Ti<sub>2</sub>Sc<sub>2</sub>O<sub>7</sub> (C2/m, No. 12)
functional: HSE06
computed minimum direct band gap: 5.59 eV

AgNO3 (R3c)
functional: rev-vdW-DF2
enthalpy of formation: -0.32 eV/atom
lab value: AgNO3 (Pbca): formation enthalpy -124.39 kJ/mol, or -0.25784 eV/atom (298.15 K)

FeZr<sub>6</sub>Te<sub>2</sub> (P-62m, No. 189)
functional: r2SCAN
V/N: 21.4 Å3/atom

Bi<sub>2</sub>O<sub>5</sub>S (P1, No. 1)
functional: r2SCANh, of the electrons alone, at long wavelengths
birefringence Δn: 0.154
refractive index: 2.197

SrScO<sub>4</sub>B (Pnma, No. 62)
functional: r2SCAN
theoretical density: 3.93 g cm⁻³
E<sub>hull</sub> (compound itself excluded from the hull): 31 meV/atom
cohesive energy per atom: 6.65 eV/atom

SnTiSb (Fddd, No. 70)
functional: r2SCAN
B<sub>0</sub>: 91 GPa

NbCoO<sub>4</sub> (C2/m, No. 12)
functional: HSE06
computed minimum direct band gap: 3.36 eV
computed band gap with SOC: 3.37 eV

K<sub>3</sub>NdP<sub>2</sub>O<sub>8</sub> (P2<sub>1</sub>/m, No. 11)
functional: r2SCAN+rVV10
modulus of rigidity (G): 28 GPa
E-modulus: 74 GPa

BaK<sub>2</sub>O<sub>2</sub> (P-3m1, No. 164), (0001) slab
functional: r2SCAN+rVV10
valence band maximum below the vacuum level: 1.52 eV

HfNb2Mo (Fm-3m), (100) surface
functional: r2SCAN
E<sub>surf</sub>: 2.31 J/m^2

SnGa<sub>3</sub>Sc<sub>4</sub> (Imm2, No. 44)
functional: r2SCAN
V/N: 20.9 Å3/atom

La<sub>4</sub>Te<sub>3</sub> (I-43d, No. 220)
functional: r2SCAN+rVV10
theoretical density: 7.06 g cm⁻³
E<sub>hull</sub> (compound itself excluded from the hull): 31 meV/atom
cohesive energy per atom: 5.04 eV/atom
total density of states (TDOS) at E<sub>F</sub>: 0.33 per eV per atom

BiRuTe (P21/c)
functional: r2SCAN+rVV10
static relative permittivity: 36.7

TaTmC<sub>2</sub> (R-3m, No. 166)
functional: r2SCAN
theoretical density: 12.20 g cm⁻³
E<sub>hull</sub> (compound itself excluded from the hull): -75 meV/atom
total density of states (TDOS) at E<sub>F</sub>: 0.13 per eV per atom

SnPt<sub>7</sub>Ge<sub>2</sub> (I4/mmm, No. 139)
functional: r2SCAN
net magnetic moment μ: 0.00 μ_B/atom

ringwoodite (Mg<sub>2</sub>SiO<sub>4</sub>), (310) slab
functional: r2SCAN
E<sub>surf</sub>: 1.81 J/m^2

Sc3S4 (Cmmm)
functional: r2SCAN
electrical resistivity at 300 K: 23.2 μΩ-cm

Ba<sub>2</sub>TeF<sub>2</sub> (I4/mmm, No. 139)
functional: r2SCAN
modulus of rigidity (G): 21 GPa
E-modulus: 54 GPa

IrMnO<sub>4</sub> (I4<sub>1</sub>md, No. 109)
functional: Boltzmann equation in r2SCAN
relative coherence contribution to the lattice thermal conductivity at room temperature (BTE, r2SCAN): 0.54 %
r2SCAN BTE mode-averaged phonon linewidth normalized by frequency at room temperature: 0.54 %

TaSr<sub>3</sub>As<sub>3</sub>O (Pnma, No. 62)
functional: an optimally tuned hybrid (PBE-based, with a spin-orbit correction)
min. direct gap minus E<sub>g</sub> (optimally tuned hybrid DFT): 0.04 eV

Rb2CuSb (Cmcm)
functional: r2SCAN
net magnetic moment μ: 0.00 μ_B/atom

Sr3La(CN2)2F5 (Cm), (11-2) surface
functional: r2SCAN+rVV10
E<sub>surf</sub>: 0.83 J/m^2

Be<sub>2</sub>MgN<sub>2</sub> (P-3m1, No. 164)
functional: r2SCAN+rVV10
V/N: 7.5 Å3/atom
lab value: volume 7.70 Å³/atom (diffraction)

Y3Bi2Te (I4/mmm)
functional: the Boltzmann equation for a metal (on r2SCAN's electron-phonon coupling, with PBEsol's spin-orbit correction)
electron mean free path λ at room temperature (r2SCAN, with any SOC correction): 10.0 nm
phonon-limited electrical resistivity at room temperature (r2SCAN, including any spin-orbit correction): 27.23 μΩ-cm
line resistivity at 8 nm linewidth and 300 K (square cross-section, r2SCAN with any spin-orbit coupling correction): 45.7 μΩ-cm
Drude relaxation time at room temperature (r2SCAN, with any spin-orbit correction): 13.1 fs
maximum-to-minimum directional resistivity ratio from r2SCAN with any spin-orbit coupling correction: 1.06
minimum over directions of the phonon-limited resistivity ρ at room temperature (r2SCAN, with SOC correction if any): 26.13 μΩ-cm

spinel Cr<sub>2</sub>CoO<sub>4</sub>, (100) slab
functional: r2SCAN
remark: may be polar
E<sub>surf</sub>: 1.80 J/m^2

Na2Zr(OH)6 (R3)
functional: r2SCAN+rVV10
remark: without LO-TO splitting
highest Γ-point phonon frequency: 3721 cm-1

CrYGeO<sub>5</sub> (Pbam, No. 55)
functional: r2SCAN+U
theoretical density: 5.52 g cm⁻³
E<sub>hull</sub> (compound itself excluded from the hull): -8 meV/atom

Mo3NiB3 (Cmcm)
functional: r2SCAN
enthalpy of formation: -0.51 eV/atom

Sr<sub>2</sub>K<sub>3</sub>SbO<sub>6</sub> (C2/m, No. 12)
functional: r2SCAN
B<sub>0</sub>: 69 GPa

Zr (Fm-3m, No. 225)
functional: r2SCAN
line resistivity at 8 nm linewidth and 300 K (square cross-section, r2SCAN with any spin-orbit coupling correction): 39.8 μΩ-cm
Drude relaxation time at room temperature (r2SCAN, with any spin-orbit correction): 3.4 fs
phonon-limited electrical resistivity at 77 K from the Ziman formula: 6.66 μΩ-cm
r2SCAN plasma energy including any spin-orbit correction: 6.54 eV
d ln ρ<sub>e</sub>-ph/dT at room temperature (r2SCAN, SOC-corrected where applicable): 0.348 % per K
maximum-to-minimum directional resistivity ratio from r2SCAN with any spin-orbit coupling correction: 1.00

MgCd2ZnTe4 (I-4)
functional: HSE06
computed minimum direct band gap: 2.05 eV
computed band gap with SOC: 1.75 eV
theoretical density: 5.13 g cm⁻³
E<sub>hull</sub> (compound itself excluded from the hull): 6 meV/atom

V<sub>2</sub>SiO<sub>5</sub> (Fddd, No. 70)
functional: r2SCAN+U
modulus of rigidity (G): 73 GPa
E-modulus: 195 GPa